| Crystal | Space group | Case | Method | Remark | Calculated energy band gap [eV] | observed |
|---|---|---|---|---|---|---|
| orthorhombic TlTaS3 | Pnma, orthorhombic | - | HSE06 | - | 1.2 | band gap 0.78 eV (chain structure of edge-sharing double octahedra, powder, optical measurement) |
| hexagonal YMnO3 | P63cm, hexagonal | - | HSE06+D3 | - | 2.7 | optical gap 1.28 eV (hexagonal, single crystal, 298 K, absorption edge) |
| beta-GaS | - | using the r2SCAN-rVV10 relaxed structure | evGW0 | - | 2.9 | band gap 2.5 eV |
| tetragonal zircon BiVO4 | I41/amd | - | PBE | - | 2.7 | - |
| monoclinic K2Sn2S5 | C2/c, monoclinic | using the r2SCAN-rVV10 relaxed structure | G0W0 from PBE | - | 2.5 | band gap 2.36 eV (monoclinic) |
| orthorhombic Cs2Ba3(P2O7)2 | P212121, orthorhombic | - | optB88-vdW | - | 4.9 | - |
| tetragonal Ba4Ga4SnSe12 | P-421c, tetragonal | using the r2SCAN-rVV10 relaxed structure | B3LYP | - | 2.7 | band gap 2.16 eV (tetragonal) |
| ulexite (NaCaB5O6(OH)6·5H2O) | - | - | PBE0 | - | 7.7 | - |
| Li(H2SeO3)(HSeO3) | Pc | on the r2SCAN structure | G0W0 from r²SCAN | - | 7.3 | optical gap 4.9 eV (single crystal, 293 K, optical absorption edge) |
| tetragonal HgIn2Se4 | I-4, tetragonal | using the r2SCAN-rVV10 relaxed structure | QSGW with the vertex | - | 1.8 | band gap 1.58 eV (experimental column of Table 2) |
| chalcopyrite CuFeS2 | - | at the r2SCAN geometry | LC-ωPBE | - | 6.1 | band gap 0.53 eV |
| rock-salt NaBr | - | - | LDA | - | 4.1 | band gap 7.5 eV (rock-salt, approximate) |
| cubic CaZrO3 | Pm-3m, cubic | - | HSEsol | - | 4.9 | - |
| InSb2Se4Br | C2/m | - | revPBE | it relaxed far from the starting structure | 1.2 | band gap 1.35 eV (UV-vis diffuse reflectance) |
| ZnO | - | - | PBE0 | - | 3.2 | band gap 3.4 eV |
| rhombohedral CsGeBr3 | R3m, rhombohedral | using the r2SCAN-rVV10 relaxed structure | QSGW | - | 2.7 | - |
| beta-Ge3N4 | P63/m | - | r²SCAN0 | - | 5.0 | - |
| PbVO3Cl | Pnma | on the r2SCAN+rVV10 structure | mTASK | - | 2.9 | band gap 2.25 eV (powder, diffuse reflectance) |
| chalcopyrite CuAlS2 | - | at the r2SCAN geometry | HISS | - | 3.6 | band gap 3.5 eV (optical absorption and thermoreflectance) |
| hexagonal Na3Sb | - | - | MS2 | - | 0.9 | band gap 1.1 eV (α) |
| rock-salt CoO | Fm-3m | - | HSE06 | - | 3.5 | - |
| rhombohedral Li2WO4 | R-3, rhombohedral | - | BEEF-vdW | - | 5.1 | optical gap 4.1 eV (direct-transition Tauc fit, Kubelka-Munk Tauc plot) |
| alpha-Cs3Sb2Cl9 | P321, trigonal | using the r2SCAN-rVV10 relaxed structure | evGW0 | - | 4.1 | optical gap 2.86 eV (single crystal, 295 K, UV-vis absorption edge) |
| Tl3VS4 | I-43m | on the r2SCAN+rVV10 structure | r²SCAN0 | - | 3.6 | optical gap 1.8 eV (optical transmittance edge) |